V4CoSe8 (space group #12) (with the lattice vectors of Ti4CoSe8) was studied in DFT-r2SCAN, where its density of states N(E) averaged over approximately E_F ± 0.4 eV equals 0.479 states/eV per atom, its electron spin polarization in an energy window around E_F equals 66.99 % and its largest single-site spin moment (m_max) equals 1.695 Bohr magnetons. CsRb2BiO4 (space group #121) was studied in DFT-HSE06, where its density equals 4.708 g/cc, its mean NN distance equals 2.362 Å, its lattice constant a equals 6.904 Å, its c-axis length equals 8.537 Å and its mean distance d_avg of the 4 nearest atoms from the Bi site equals 1.996 Å. Sc2TaCo (space group #44) ((010)-plane biaxial strain: +2%) was studied in DFT-HSE06, where its calculated electronic band gap equals 0.00 eV. Within DFT-PBEsol, Cd3Mg2Se4Te (space group #44) is found to have a bulk modulus K of 47 GPa. Ca2Fe2Sn2C (space group #12) was studied in DFT-PBEsol, where its density equals 5.541 g/cc, its mean NN distance equals 2.229 Å, its lattice constant a equals 11.13 Å, its unit-cell edge length b equals 4.163 Å, its c-axis length equals 7.304 Å and its lattice angle β of the conventional cell equals 128.6 °. C8H10N2 (space group #14) (at a pressure of 8 GPa) was studied in rVV10 (remark: doubtful), where its electron effective mass m* equals 1.34 m0. Within TASK, BeAg2SiTe3S (space group P1) is found to have a calculated electronic band gap of 1.92 eV. Within DFT (LDA), Sr2RhCoSi2 (space group #115) ((001)-plane biaxial strain: +2.4%) is found to have a density of states N(E) averaged over approximately E_F ± 0.2 eV of 0.655 states/eV per atom. Fe4Pt3Mn (space group C2/m) was studied in DFT-HSE06, where its net spin moment equals 2.21 Bohr magnetons per atom. Pd4In (space group Imma) was studied in r2SCAN+rVV10, where its density of states N(E) averaged over approximately E_F ± 0.2 eV equals 0.647 states/eV per atom. Within PBEsol+DMFT, Cu3FeS4 (space group I-42m) is found to have a maximum dynamically screened moment of a d shell in the paramagnetic state of 1.691 Bohr magnetons, a largest instantaneous d-shell magnetic moment of 2.357 Bohr magnetons and a quasiparticle mass enhancement 1/Z of 2.459. Experiment gives C7H7NO3S (P-1) a = 6.152, b = 7.855, c = 7.994 Å (single crystal, 120 K, single-crystal X-ray diffraction, on the paper's own axes). C7H7NO3S (space group #2) (at a pressure of 2 GPa) was studied in r2SCAN+D3(BJ), where its lattice constant a equals 5.926 Å, its unit-cell edge length b equals 7.327 Å, its c-axis length equals 7.745 Å, its density equals 1.843 g/cc, its mean NN distance equals 1.180 Å and its min. N–1NN distance equals 1.224 Å. NiAg4Cu3 (space group #12) was studied in DFT-r2SCAN, where its density of states N(E) averaged over approximately E_F ± 0.2 eV equals 0.302 states/eV per atom. Within DFT-PBEsol, LaTiP2 (space group #166) is found to have a Debye temperature from elastic wave velocities of 409.8 K. Within v2-sregTM, Sn3S4Te2 (space group #156) is found to have a density of states N(E) averaged over approximately E_F ± 0.2 eV of 0.243 states/eV per atom. Within SG4, C3H9ClSi (space group P21/m) (+3% biaxial strain in the (100) plane, other dimensions held) (remark: doubtful) is found to have an orientationally averaged effective hole mass (harmonic average) of 2.550 m0. Within DFT-r2SCAN, Bi2Mo2O7 (space group #227) is found to have a net spin moment of 0.36 Bohr magnetons per atom. Within DFT-PBEsol, In3Ag2Co2Sb3 (space group #156) (at a pressure of 4 GPa) is found to have a V/N of 19.8 Å3/atom. Within SevenNet-l3i5 (machine-learned potential), perovskite KMgF3 (space group Pm-3m) is found to have a formation enthalpy of -3.33 eV/atom. Within DFT-PBEsol, Zr4CoPdP2 (space group Pm) is found to have a lattice constant a of 5.260 Å, a unit-cell edge length b of 3.676 Å, a c-axis length of 7.467 Å, a density of 7.266 g/cc, a mean NN distance of 2.528 Å and a lattice angle β of the conventional cell of 110.4 °. MgSn2Bi2 (space group #36) was studied in PET-MAD-S 1.6 (machine-learned potential) (remark: doubtful; without LO-TO splitting), where its highest Γ-point phonon frequency equals 168 cm-1. As measured, GaSb (P63mc) has a band gap of 0.84 eV (nanostructure, monochromated valence EELS onset). Within DFT-PBEsol, wurtzite gallium(III) antimonide (remark: doubtful: the gap is so narrow that the bands may be crossed or inverted) is found to have a calculated electronic band gap of 0.02 eV. NbWIrCu (space group #25) was studied in MS2, where its density of states N(E) averaged over approximately E_F ± 0.2 eV equals 0.610 states/eV per atom and its average v_F equals 4.268 10⁵ m/s. Rb2K2ZnBi2 (space group #166) was studied in PET-OMat-S (machine-learned potential), where its V/N equals 48.8 Å3/atom. AgCd2AlS4 (space group #40) was studied in DFT-PBEsol, where its electron effective mass m* equals 0.16 m0. NbWS3Se (space group #156) was studied in rVV10, where its V/N equals 20.0 Å3/atom. Within DFT-PBEsol, In5GaN5As (space group Cm) (-1% biaxial strain in the (001) plane) is found to have a V/N of 16.2 Å3/atom. Within WC, LaY4AlO9 (space group #8) (remark: doubtful: it includes the strain energy of another functional's geometry) is found to have a formation enthalpy of -3.66 eV/atom. Within DFT-r2SCAN, InSbSe2 (space group #166) is found to have a Voigt–Reuss–Hill shear modulus of 22.37 GPa, a VRH Young's modulus of 56.61 GPa, a C11 of 78.71 GPa, a C12 of 23.70 GPa, a C13 of 30.89 GPa and a C33 of 44.36 GPa. Within DFT-r2SCAN, FeCoPd6 (space group #123) (ε_biax = -2.25% in the (001) plane, all other strains zero) is found to have a calculated electronic band gap of 0.00 eV. Ag3Cu2F7 (space group I4/mmm) (at 16 GPa) was studied in WC, where its density of states N(E) averaged over approximately E_F ± 0.4 eV equals 0.279 states/eV per atom. Within DFT (LDA), Ga2B2N3As (space group #156) is found to have a V/N of 12.1 Å3/atom.